zirconium titanium oxide (ZrTiO4) (I-42m, tetragonal), nonmagnetic calculation by r2SCAN meta-GGA => ΔEf -3.42 eV/atom; vs observed: ZrTiO4 (orthorhombic alpha-PbO2 type, disordered, Pbcn): formation enthalpy = -2015 kJ/mol, or -3.481 eV/atom (powder, 298 K, oxide-melt solution calorimetry with tabulated oxide enthalpies)
Br2NbS2 (C2/m, monoclinic) by HSEsol => atomic volume 25.4 A^3/atom
magnesium tungsten nitride (Mg2WN3) (C2/c, monoclinic) by r2SCAN meta-GGA => ΔEf -0.94 eV/atom
Cs2O12Pt3Te2 (P-1, triclinic) by r2SCAN meta-GGA => calculated density 6.04 g/cm^3, energy above the convex hull of competing phases -3 meV per atom
sodium vanadium oxide (NaVO3) (P4mm, tetragonal) by r2SCAN meta-GGA => calculated density 3.49 g/cm^3, energy above the convex hull of competing phases 76 meV per atom, E_coh 5.28 eV/atom; vs observed: NaVO3 (β, metamunirite, Pnma): density = 2.92 g/cm³ (calculated from unit cell, X-ray)
LaNi5Si3 (Cmcm) by r2SCAN meta-GGA => calculated density 6.84 g/cm^3, energy above the convex hull of competing phases -51 meV per atom, E_coh 5.28 eV/atom, density of states at the Fermi level 0.42 per eV per atom
manganese iodide (MnI2) (Pnnm, orthorhombic) by r2SCAN+U => largest local moment 4.61 μ_B, μ_0M_s 0.00 T, min(E_non-FM) − EFM -21 meV per magnetic atom; vs observed: MnI2 (CdI2 type, P-3m1): ordered moment = 4.6 μB (for Mn, helimagnetic phase)
calcium yttrium rhodium oxide (CaYRh2O6) (Amm2, orthorhombic) by r2SCAN meta-GGA => calculated density 6.46 g/cm^3, energy above the convex hull of competing phases 11 meV per atom, E_coh 5.59 eV/atom
manganese uranium nitride (MnU2N3) (Immm, orthorhombic) by r2SCAN meta-GGA => net magnetic moment μ 0.26 μ_B/atom
potassium iron oxide (KFeO2) (I-42d, tetragonal) by r2SCAN meta-GGA => largest local moment 3.50 μ_B, μ_0M_s 0.00 T, min(E_non-FM) − EFM -441.3 meV per magnetic atom; vs observed: KFeO2 (Pbca): ordered moment = 3.91 μB (for Fe, neutron powder diffraction)
vanadium platinum nitride (V5Pt3N) (P63/mcm, hexagonal) by r2SCAN meta-GGA => calculated band gap 0.00 eV
I2MgO8 (C2/c, monoclinic) by r2SCAN meta-GGA => calculated density 4.94 g/cm^3, energy above the convex hull of competing phases 187 meV per atom, E_coh 3.07 eV/atom
rubidium cobalt oxide (RbCoO2) (P4/nmm, tetragonal) by r2SCAN+U+rVV10 => calculated density 4.84 g/cm^3, energy above the convex hull of competing phases 5 meV per atom; vs observed: RbCoO2 (orthorhombic, Pbca): density = 4.46 g/cm³ (powder, directly measured, not X-ray density)
TaNbSi (Fmmm) by r2SCAN meta-GGA => atomic volume 16.1 A^3/atom
In2SSe2 (R3m, rhombohedral) by r2SCAN+rVV10 => net magnetic moment μ 0.00 μ_B/atom
KInTe (Cmcm) by HSEsol => ΔEf -0.77 eV/atom